Simulation summary

Compound & Symmetry & Case & Theory & Remark & Ionization potential (IP) [eV] & experiment \\
\hline
Ba₂Cu₂O₃(100) surface & No. 12 & d_slab = 12.9 Å & GGA-PBEsol & - & 3.44 & - \\
Sr2CoWO6 & I4/m & (100) surface, 11.0 Å film & HSE & not the ground state; doubtful: this k-mesh is coarse for a metal & 5.58 & - \\
W₂MoS₆ & No. 8 & 2D sheet, thickness of 2 layers & DFT-LDA & doubtful & 5.57 & - \\
SrMg₂I₆ & - & 2D sheet & r²SCAN & - & 6.85 & - \\
BeCdZnTe₃(11-20) surface & No. 156 & d_slab = 6.4 Å & WC & - & 5.39 & - \\
SnI₂ & No. 12 & 2D sheet, thickness of 2 layers & rVV10 & - & 5.99 & SnI2 (C2/m): ionisation energy = 5.64 eV (film, UPS) \\
KCNSe(010) surface & No. 57 & d_slab = 6.7 Å & HSE06@PBE & - & 6.35 & - \\
ScBi₃O₆(010) surface & No. 14 & d_slab = 9.2 Å & HSE12s & - & 6.09 & - \\